compound; symmetry; case; method; result; experimental value
tetragonal SnHgK2Se4; I-42m, #121; ε_biax = -1.5% in the (001) plane; PBEsol; volume 27.2 Å³/atom; unstrained SnHgK2Se4 (I-42m): volume 28.27 Å³/atom (diffraction)
hexagonal SnHf4PN2; P-6m2, #187; -; MACE-MPA-0 (machine-learned potential); formation energy -1.23 eV/atom; -
PtPdCo4; F-43m; -; AM05; volume 11.9 Å³/atom; -
orthorhombic Be4Te3Se; Amm2, #38; -; BEEF-vdW; formation energy -0.35 eV/atom; -